We ran PBEsol on the (112̄0) facet of HfZrN [No. 156] (4.8 Å thick) and found that its surface energy is 2.2 J/m^2.
When a slab model of the (101) surface of Sc₅Pd₄Al (t_film ≈ 10 Å, surface ∥ parent {510}_cubic) is calculated with LDA, the density of states within about 0.2 eV of the Fermi energy is 0.814 states/eV per atom.
We ran r2SCAN on Pb₃CdSeTe₃ [No. 8] and found that its E_f is -0.5 eV atom⁻¹.
We ran PBEsol on TiPtS₃O [No. 8] (remark: doubtful: the cell and its end members may not have kept one structure) and found that its ΔE_mix vs. I41md TiPtO₄ and I41md TiPtS₄ is 54.90 meV/atom.
We ran optPBE-vdW on a nanosheet of Hf₂Ti₂Se₅Te₃ [No. 6] (1-layer) and found that its work function Φ is 5.2 eV.
When Hf₂TlC [No. 194] is calculated with r2SCAN (remark: doubtful), the density of states within about 0.4 eV of the Fermi energy is 0.243 states/eV per atom.
When the (100) facet of ZrPd₅Ag₂ [No. 139] (8.1 Å thick) is calculated with HSE06, the density of states within about 0.2 eV of the Fermi energy is 0.191 states/eV per atom.
When a neutral In vacancy (site 2 of 3) in Sc₃In₃Ga₂N₈ [No. 8] (48 atoms per supercell, pure elements as reference) is calculated with PBEsol (remark: doubtful), the defect formation energy is 4.4 eV.
When Fe0.5Co0.5 (alloy) is measured, the ordered moment is 2.9 μB (for Fe, neutron diffraction). We ran PBEsol on CoFe [No. 187] (remark: doubtful: it relaxed to a cell whose proportions differ from the given one's by over 8%) and found that its density of states within about 0.4 eV of the Fermi energy is 1.851 states/eV per atom, its spin polarisation in the vicinity of the Fermi level is 4.83 % and its largest on-site spin moment is 0.141 Bohr magnetons.
When a substitutional As impurity at the Se site in CuAl₂Se₄ [No. 121] (1-in-20 replacement) is calculated with r2SCAN, the unit cell dimension a is 5.271 angstrom, the lattice constant c is 11.73 angstrom, the doped-site bond distance d_avg, averaged over the 3 nearest neighbours is 2.446 angstrom and the relative change in mean atomic volume is -0.395 %.
When a neutral P-on-In antisite in In2Ga2PAs3 [P-4m2] (32-atom cell, from the pure elements) is calculated with HSE06 (remark: doubtful: it includes the strain energy of another functional's geometry), the defect formation energy is 2.8 eV.
When a substitutional N impurity at the C site (next to 4 Ta and 2 W) in Ta₅WC₆ [No. 12] (1-in-18 replacement) is calculated with r²SCAN+SOC, the density of states within about 0.4 eV of the Fermi energy is 0.323 states/eV per atom.
We ran HSE06 on a neutral N interstitial in Hf₄NbN₄ [No. 87] (36-atom simulation cell) and found that its density of states within about 0.4 eV of the Fermi energy is 0.235 states/eV per atom.
In experiments on Fe (Im-3m), the volume is 11.78 Å³/atom (diffraction). We ran EAM (force field) on Fe [No. 225] and found that its atomic volume is 12 Å^3/atom.
We ran PBEsol on the (100) facet of Sc₄CP₂ [No. 55] (12.9 Å thick) and found that its density of states within about 0.2 eV of the Fermi energy is 0.856 states/eV per atom.
We ran PBEsol on La₂RhGa [No. 11] and found that its density of states within about 0.2 eV of the Fermi energy is 0.814 states/eV per atom.
When a substitutional Te impurity at the S site in RhSnS [No. 2] (1-in-12 replacement) is calculated with r²SCAN+rVV10, the calculated largest energy gap near the Fermi level is 0.205 eV and the calculated gap between the highest occupied and lowest unoccupied levels is 0.205 eV.
When Sc₂InS [No. 160] is calculated with PBEsol (remark: without LO-TO splitting), the ω_max(Γ) is 368 cm⁻¹.
We ran HSE06 on a neutral Pt vacancy (site 1 of 2) in TiSnPt₂S₈ [No. 156] (36-atom simulation cell) and found that its calculated gap between the highest occupied and lowest unoccupied levels is 0.000 eV and its largest on-site spin moment is 0.427 Bohr magnetons.
We ran PET-OMat-S (machine-learned potential) on a neutral Ta vacancy in TiTaNbCo9 [P4mm] (48-atom cell, from the pure elements) and found that its defect formation energy is 4.0 eV.
In the lab, HgO (Pnma) shows a band gap of 2.2 eV. When montroydite (HgO) is calculated with HSE06, the calculated largest energy gap near the Fermi level is 2.385 eV and the calculated gap between the highest occupied and lowest unoccupied levels is 2.385 eV.
We ran HSE06 on a neutral Cd vacancy (site 3 of 3) in Cd₃Zn₄Te₇ [No. 1] (42-atom simulation cell) (remark: doubtful: the run may have ended in a false, metastable or unconverged electronic or spin state) and found that its calculated largest energy gap near the Fermi level is 1.796 eV and its calculated gap between the highest occupied and lowest unoccupied levels is 0.000 eV.
We ran rVV10 on the (110) facet of AgAuSn [No. 216] (13.6 Å thick) and found that its density of states within about 0.2 eV of the Fermi energy is 0.464 states/eV per atom.
We ran r2SCAN on a substitutional In impurity at the Al site in Zr₃CuAl₃Si₂ [No. 157] (1-in-9 replacement) and found that its unit cell dimension a is 6.786 angstrom, its lattice constant c is 3.798 angstrom, its doped-site bond distance d_avg, averaged over the 12 nearest neighbours is 2.901 angstrom and its relative change in mean atomic volume is 1.464 %.
We ran PBEsol on SrCaNi₃ [No. 156] and found that its softest optical mode frequency at q = 0 (negative if unstable) is 59.40 cm⁻¹.
We ran HSE06 on a substitutional Hf impurity at the Zr site (site 1 of 2) in ZrCuGa [No. 187] (1-in-12 replacement) and found that its substitution energy is 0.2 eV.
We ran PET-MAD-S 1.6+D3(BJ) (machine-learned potential) on ZrSn2S4Se2 [C2/m] and found that its bulk elastic modulus is 35 GPa.
In experiments on bulk LiInI4O12 (P-1), the band gap is 4.27 eV (optical diffuse reflectance). When a nanosheet of LiInI₄O₁₂ [No. 2] (2-layer) is calculated with optB88-vdW, the calculated min. direct gap is 3.259 eV.
We ran vdW-DF3-opt2 on a nanosheet of AsP [No. 166] (1-layer) (remark: doubtful) and found that its ionization potential is 5.8 eV.
We ran r2SCAN on a slab model of the (0001) surface of MnPt₂Ni₉ (parent-cubic {111} orientation, thickness of about 12 Å, with replacement of the outermost nickel by palladium) and found that its work function Φ is 5.0 eV.
We ran PBEsol on a neutral N-on-C antisite in Mn2FeC6N6 [P-31m] (30-atom cell) and found that its calculated largest energy gap near the Fermi level is 0.653 eV and its calculated gap between the highest occupied and lowest unoccupied levels is 0.511 eV.
We ran LDA on a nanosheet of CrAlSe₃ [No. 11] (2-layer) and found that its ionization potential is 5.7 eV.